Simulation summary

Task: estimate the DFT-PBEsol result for MgB2S4 (I4/m).
Answer: B$_{0}$ 41 GPa

Task: estimate the DFT (r2SCAN) result for TlCuO2 (P63/mmc) (+3% biaxial strain in the (0001) plane).
Answer: lattice strain perpendicular to the (0001) planes -2.144 %

Q: What does DFT (r2SCAN) give for triclinic CuWO$_{4}$ (uniaxial [001] strain of +1%)?
A: The mean atomic volume is 11.2 Å³ per atom.
Measurements on unstrained CuWO4 (P-1) find a volume of 11.10 Å³/atom (diffraction).

Task: estimate the DFT (r2SCAN) result for Na$_{3}$Ba$_{3}$Sb$_{2}$Bi (P$\bar{6}$2m, No. 189) (strained +1.2% in shear between [11$\bar{2}$0] and [0001]).
Answer: hole effective mass m$_{h}$* harmonically averaged over directions 0.283 m_0, ΔE vs. the undeformed cell 0.385 meV atom⁻¹ and shear stress 0.283 GPa

Q: What does PET-OMat-S (machine-learned potential) give for MnCaCl6 (R-3)?
A: The mean atomic volume is 25.1 Å³ per atom.

Q: What does DFT (r2SCAN) give for HfNiSi$_{3}$ (P2/m, No. 10)?
A: The cell parameter a is 3.876 Å, the b is 3.767 Å, the lattice parameter c is 10.25 Å, the mass density is 7.266 g/cc, the average nearest-neighbor distance ⟨d$_{NN}$⟩ is 2.314 Å and the angle β between the conventional lattice vectors a and c is 100.9 degrees.

Q: What does PET-OMat-S+D3(BJ) (machine-learned potential) give for InGaO3 (Cmc21)?
A: The mean atomic volume is 12.8 Å³ per atom.
Experimentally, InGaO3 (P63/mmc) has a volume of 11.42 Å³/atom (diffraction).

Q: What does hybrid DFT (HSE06) give for HfPd$_{8}$ (I4/mmm, No. 139) (+3% [001] uniaxial strain, lateral dimensions fixed)?
A: The calculated electronic band gap is 0.00 eV.

Task: estimate the HSE06+D3(BJ) result for N2Te3O (Cc).
Answer: calculated electronic band gap 0.00 eV

Task: estimate the SevenNet-0 (machine-learned potential) result for PdPt2Al (P4/mmm).
Answer: c$_{44}$ 59.47 GPa, Poisson's ratio (Hill) 0.383, speed of sound (longitudinal, polycrystalline) 4.183 km/s, polycrystalline transverse sound velocity 1.823 km/s and Debye temperature from elastic constants 248.1 K

Q: What does DD-RSH-CAM give for α-Bi$_{2}$SeO$_{5}$ (strained +1.8% in shear between [001] and [100])?
A: The calculated electronic band gap is 4.95 eV.

Task: estimate the DFT-PBEsol result for Mo$_{5}$Co (Cmmm, No. 65).
Answer: mass density 10.19 g/cc, average nearest-neighbor distance ⟨d$_{NN}$⟩ 2.637 Å, cell parameter a 3.133 Å, b 12.96 Å, lattice parameter c 4.323 Å and first-shell ⟨d⟩ at the Mo site 2.769 Å

Task: estimate the DFT-PBEsol result for Rh5Co (P-3m1) (+0.5% biaxial strain in the (0001) plane).
Answer: mean in-plane stress (negative in compression) 3.076 GPa

Q: What does r²SCANh give for CH$_{4}$ (I$\bar{4}$3m, No. 217)?
A: The calculated lowest direct bandgap is 9.285 eV.

Task: estimate the hybrid DFT (HSE06) result for Ta$_{5}$VRhNi (P1, No. 1) (ordering with P1 symmetry, 58% of pairs unlike).
Answer: calculated electronic band gap 0.00 eV

Task: estimate the DD-r²SCANH result for Rb$_{2}$SiSb$_{2}$ (Ibam, No. 72) (+0.5% (010) biaxial strain).
Answer: calculated lowest direct bandgap 1.766 eV